First-principles data

Q: What does GGA-PBEsol give for SrCa (Pmmn) (2 + 2 superlattice) (remark: doubtful)?
A: The direction-averaged ω$_{p}$ is 2.220 eV and the direction-averaged ρλ is 30.92 10⁻¹⁶ Ω m².

Q: What does GGA-PBE give for PdAg (No. 47) (superlattice with a 3 + 3 repeat)?
A: The direction-averaged ω$_{p}$ is 4.919 eV and the direction-averaged ρλ is 11.11 10⁻¹⁶ Ω m².

Q: What does GGA-PBE give for Pt (Fm-3m)?
A: The direction-averaged ω$_{p}$ is 8.475 eV and the direction-averaged ρλ is 3.599 10⁻¹⁶ Ω m².
When Pt (Fm-3m) is measured, the plasma energy is 6.6 eV (300 K, infrared Drude fit).

Q: What does GGA-PBE give for AuPt (No. 123) (superlattice with a 3 + 3 repeat)?
A: The direction-averaged ω$_{p}$ is 5.537 eV, the ħω_p,ab is 5.954 eV, the intraband plasma frequency ω$_{p}$ (E ∥ c) is 4.589 eV, the direction-averaged ρλ is 8.030 10⁻¹⁶ Ω m², the (ρλ)_ab is 6.890 10⁻¹⁶ Ω m² and the ρλ along the c-axis is 12.00 10⁻¹⁶ Ω m².

Task: estimate the rSCAN result for fcc Ir (Fm-3m).
Answer: direction-averaged ω$_{p}$ 10.68 eV and direction-averaged ρλ 3.736 10⁻¹⁶ Ω m²
Measurements on Ir (Fm-3m) find a product of resistivity and mean free path of 3.8 10⁻¹⁶ Ω m² (film, 295 K, by Fuchs' model, Fuchs-Sondheimer fit of resistivity against thickness).